Hf2S3O (space group P21), (001) surface, 6.6 Å film
functional: DFT-PBE
surface energy: 0.63 J/m2

AgReO4 (space group I41/a)
functional: DFT-PBEsol
volume: 13.5 Å³/atom
experiment: volume = 14.18 Å³/atom (297 K, diffraction)

(001) CsGaS2-mC16 surface (space group C2/c), 11.0 Å film
functional: rSCAN
remark: doubtful: it includes the strain energy of another functional's geometry
surface energy: 0.43 J/m2

KFe2As2 (space group I4/mmm), (101) surface, 3.6 Å film
functional: DFT-PBEsol
remark: doubtful: it includes the strain energy of another functional's geometry
surface energy: 0.95 J/m2

(110) tetragonal ordered Sc0.5In0.5N surface (space group P4/mmm), 6.8 Å film
functional: DFT-PBE
work function: 3.79 eV

monoclinic BiSbTe3 (space group P2_1/m), 2D form, 1 layer
functional: PET-MAD-S 1.6+D3(BJ) (machine-learned potential)
cleavage energy: 0.33 J/m2

(001) orthorhombic GaAl2 surface (space group Immm), 13.0 Å film
functional: DFT (r2SCAN)
remark: doubtful: it includes the strain energy of another functional's geometry
surface energy: 1.02 J/m2

Ge2PbSiN4O2 (space group P1)
functional: MACE-MPA-0+D3(BJ) (machine-learned potential)
elastic Debye temperature: 350.2 K